With HSE03, we obtain for Hf3BN2 (Immm) ((001) biaxial strain, ε = -2.25%) a computed band gap of 0.00 eV.
With HSE06, we obtain for ordered Sc0.375In0.375Al0.25N (P2/m) (-3% uniaxial deformation along [010]) a computed band gap of 3.06 eV.
Calculations on BaN6 (barium nitride) (Fddd) (same cell size and shape as CaN6) with HSE06 yield a computed band gap of 4.99 eV.
Calculations on ordered Ga0.6Al0.4As0.6P0.4 (Cm) with HSE06 yield a computed band gap of 2.08 eV.
Calculations on CaTi2O4 (Cmcm) with HISS (remark: doubtful) yield a computed band gap of 1.26 eV.
Calculations on Ru2PdPtO8 (ruthenium palladium platinum oxide) (Immm) with HISS (remark: doubtful) yield a computed band gap of 0.47 eV.
As measured, Ga3P2Sb (alloy, F-43m) has a band gap of 1.65 eV (film). Calculations on Ga3P2Sb (I-4m2) (at 3 GPa) with N12 yield a computed band gap of 0.72 eV.
Calculations on Pt3Se4Te2 (P-3m1) with PBEsol yield a computed band gap of 0.00 eV.
With DD-PBE0, we obtain for Ag2CdSiSe3Te (Cm) ((100) biaxial strain, ε = +1.5%) a computed band gap of 1.02 eV.
Calculations on Hg3Zn5S8 (P3m1) with HSE06 yield a computed band gap of 1.35 eV.
Calculations on PbZn3TeSSe2 (Cm) with HSEsol yield a computed band gap of 1.77 eV.
Calculations on Ba2Zn2GePb (Amm2) with HISS yield a computed band gap of 0.00 eV.
Calculations on BaAuGa3 (I4mm) with r²SCAN yield a computed band gap of 0.00 eV.
When SrO (Fm-3m) is measured, the band gap is 5.7 eV. With LDA, we obtain for SrO (strontium oxide) (P63/mmc) (wurtzite starting geometry) a computed band gap of 2.60 eV.
Calculations on Y6Si3Te2S (C2/m) with rSCAN yield a computed band gap of 0.00 eV.
With SOGGA, we obtain for ordered ZnSe0.25S0.5Te0.25 (Cm) a computed band gap of 0.60 eV.
Calculations on Rh2PdAl (I4/mmm) with LDA yield a computed band gap of 0.00 eV.
Calculations on CrVO4-type InVO4 (+0.75% shear deformation between [010] and [001]) with SCAN+rVV10 yield a computed band gap of 3.51 eV.
With r2SCAN+D3(BJ), we obtain for BaPb2Br5Cl (Cm) a computed band gap of 3.67 eV.
With M06-2X, we obtain for GaAl6P7 (gallium aluminum phosphide) (R3m) a computed band gap of 4.26 eV.
With HSE06, we obtain for ordered Ge0.25Si0.75 (P-6m2) ((0001) biaxial strain, ε = -2%) a computed band gap of 0.94 eV.
With DD-r2SCANH, we obtain for BaSrCaMoO6 (F-43m) a computed band gap of 4.19 eV.
With HSE06, we obtain for K2MgZnSTe2 (Cm) a computed band gap of 3.04 eV.
With r2SCANh+SOC, we obtain for ordered GaI0.5Cl0.5Br2 (P1) a computed band gap of 2.88 eV.
With HSE06, we obtain for Hf2SiO (P63/mmc) ((0001) biaxial strain, ε = +1.5%) a computed band gap of 0.00 eV.
With r2SCAN+SOC, we obtain for InCdBiBr6 (indium cadmium bismuth bromide) (P312) a computed band gap of 1.63 eV.
In experiments on unstrained MgGeO3 (Pbca), the optical gap is 5.68 eV (polycrystal, 295 K, diffuse reflectance). Calculations on MgGeO3 ilmenite (uniaxially strained by +1% along [0001], zero transverse strain) with r²SCAN yield a computed band gap of 4.72 eV.
In experiments on GeBi2Te4 (R-3m), the band gap is 0.18 eV. With HSE06, we obtain for GeBi2Te4 (R-3m) a computed band gap of 1.03 eV.
With LDA (VWN), we obtain for CoPtW2P4 (cobalt platinum tungsten phosphide) (P-3m1) a computed band gap of 0.00 eV.
Experiment gives unstrained ZrSe3 (ZrSe3 type, P21/m) an optical gap of 1.25 eV. Calculations on ZrSe3 (zirconium selenide) (P21/m) ((001) biaxial strain, ε = -1.5%) with HSE06+D3(BJ) yield a computed band gap of 0.35 eV.
With HSE06, we obtain for Sr3Be3Sb2AsH3 (R3) a computed band gap of 2.06 eV.
With HSE06, we obtain for intermetallic Mg2Pb3 (R-3m) (+3.6% shear deformation between [0001] and [11-20]) a computed band gap of 0.00 eV.